compound; space group; system; method; remark; theoretical bandgap energy [eV]; experimental value
RbCl2; I4/mmm; on the lattice of CsCl2; DFT-PBEsol; -; 2.81; -
SSe3W2; #164; -; DFT-HSE06; -; 0.00; -
AgCu2PS4; #31; -; r²SCANh; -; 2.26; -
Ba2SrPbSe4; P2/m; +2.25% biaxial strain in the (001) plane, other dimensions held; DFT-HSE06; -; 2.86; -
CsI3Zn; #36; -; DFT-r2SCAN; doubtful: it relaxed to a cell whose proportions differ from the given one's by over 8%; 3.67; -
Al2As7Ga4In; #160; on the lattice of InGa4Al2P7; PBE0+SOC; -; 1.99; -
magnesium oxide; #87; -; DD-RSH-CAM; -; 7.29; MgO (Fm-3m): band gap 7.8 eV
BaSe4W; #141; +2% biaxial strain in the (001) plane, other dimensions held; DD-RSH-CAM; -; 2.37; -